Computed values

When NaFe4Sb12 in Im-3 is calculated with PET-OMat-S (machine-learned potential), the volume is 23 Å³/atom. When tetragonal CrTeO6 in P4mm, no. 99 is calculated with r2SCAN+rVV10 (remark: doubtful: the gap is so narrow that the bands may be crossed or inverted), the computed smallest direct gap is 0.069 eV. When orthorhombic barium metaplumbate is calculated with DFT-PBE, the longest distance from O to its first shell of neighbours is 2.214 Å. We ran DFT-PBEsol on rhombohedral NiCu4Al2 in R3m, no. 160 (remark: doubtful: it includes the strain energy of another functional's geometry) and found that its formation energy is -0.1 eV/atom. When trigonal Cd5ZnTe6 in P3m1, no. 156 is calculated with bond-order (force field), the volume is 33 Å³/atom. In experiments on unstrained CuS (covellite, P63/mmc), a = 3.79 Å and the density is 4.7 g/cm³ (specific gravity of mineral). We ran DFT-PBE on covellite CuS in P63/mmc (+3.6% uniaxial strain along [0001]) and found that its lattice constant a is 3.794 Å, its lattice constant c is 17.09 Å, its density is 4.471 g/cm³, its mean distance to the nearest neighbour is 2.214 Å, its shortest distance from S to its first shell of neighbours is 2.132 Å and its longest distance from S to its first shell of neighbours is 2.438 Å. We ran DFT-PBE on trigonal In2AlAs3 in P3m1, no. 156 and found that its bulk modulus is 53 GPa. We ran r2SCAN+rVV10 on rhombohedral Sn2SiC in R3m, no. 160 (under an applied pressure of 6 GPa) and found that its lattice constant a is 3.537 Å, its lattice constant c is 20.48 Å, its density is 6.232 g/cm³, its mean distance to the nearest neighbour is 2.112 Å, its shortest distance from Si to its first shell of neighbours is 1.799 Å and its longest distance from Si to its first shell of neighbours is 1.799 Å. We ran EAM (force field) on TaMo2 in Fmmm (+1.5% biaxial strain in the (001) plane) and found that its energy relative to the unstrained cell is 8.629 meV/atom and its mean in-plane stress, positive in tension is 5.500 GPa. In experiments on LaCuOSe (P4/nmm), the hole mass is 1.6 m_e (1.7e+21 carriers per cm³, 298 K, Mg-doped, degenerate p-type, epitaxial film, free-carrier absorption). We ran DFT (r2SCAN) on tetragonal lanthanum copper oxyselenide in P4/nmm, no. 129 and found that its hole mass (harmonic mean over directions) is 0.676 m_e. When rhombohedral Si2CGe in R3m, no. 160 is calculated with PBE+SOC (remark: doubtful: it includes the strain energy of another functional's geometry), the formation energy is 0.4 eV/atom. Experimentally, Se (P3221) has a volume of 26.10 Å³/atom (diffraction). We ran DFT-PBE on trigonal selenium (remark: doubtful) and found that its volume is 29 Å³/atom. We ran SevenNet-l3i5 (machine-learned potential) on rhombohedral CsLaCl4 in R-3m, no. 166 and found that its lowest optical phonon at the zone centre (negative if imaginary) is 38.80 cm⁻¹. We ran r2SCAN+D3(BJ) on Ga2CS in R3m and found that its lowest optical phonon at the zone centre (negative if imaginary) is 104.1 cm⁻¹. As measured, SrSnO3 (orthorhombic, Pnma) has a density of 6.56 g/cm³ (powder, X-ray density). We ran DFT-PBE on tetragonal perovskite strontium stannate and found that its density is 6.136 g/cm³, its mean distance to the nearest neighbour is 2.189 Å, its lattice constant a is 5.742 Å, its lattice constant c is 8.348 Å and its shortest distance from Sn to another atom is 2.082 Å. We ran EAM (force field) on monoclinic Fe5Ni2 in C2/m, no. 12 ((001) plane strained biaxially by -1.2%) and found that its volume is 11 Å³/atom. We ran SevenNet-l3i5 (machine-learned potential) on orthorhombic Ni2AuIn3 in Cccm, no. 66 (remark: without LO-TO splitting) and found that its highest zone-center phonon is 228 cm-1. We ran HSE06@PBE on rhombohedral ordered Na0.5Li0.5Ta0.5Nb0.5O3 in R3, no. 146 (uniaxially strained by +1.2% along [0001]) and found that its computed smallest direct gap is 6.203 eV. We ran DFT-PBEsol on rhombohedral Al5BN6 in R3, no. 146 (under uniaxial strain of +2.4% in the [0001] direction, other dimensions fixed) and found that its mean distance to the nearest neighbour is 1.772 Å, its shortest distance from B to its first shell of neighbours is 1.647 Å and its longest distance from B to its first shell of neighbours is 1.695 Å. When Al2O3 (R-3c) is measured, the density is 3.9 g/cm³ (Dupont fibre). When orthorhombic aluminum oxide in Pnnm, no. 58 is calculated with DFT-PBE, the lattice constant a is 4.708 Å, the lattice constant b is 9.707 Å, the lattice constant c is 3.024 Å, the density is 2.450 g/cm³, the mean distance to the nearest neighbour is 1.736 Å and the shortest distance from O to its first shell of neighbours is 1.686 Å. We ran r2SCAN+SOC on σ-Ta2Al and found that its volume is 17 Å³/atom. When triclinic ordered K0.5Na3.5B2O5 in P1, no. 1 is calculated with DFT-PBE, the electron effective mass is 0.52 m_e. We ran DFT-PBE on a sheet of TaWSe4 and found that its work function is 5.4 eV. We ran DFT-PBEsol on tetragonal Fe2CoNi in P4/mmm, no. 123 ((100) plane strained biaxially by +0.5%) and found that its lattice constant c is 5.333 Å, its density is 8.679 g/cm³, its mean distance to the nearest neighbour is 2.426 Å, its shortest distance from Co to its first shell of neighbours is 2.424 Å, its longest distance from Co to its first shell of neighbours is 2.889 Å and its strain normal to the (100) plane is -0.962 %.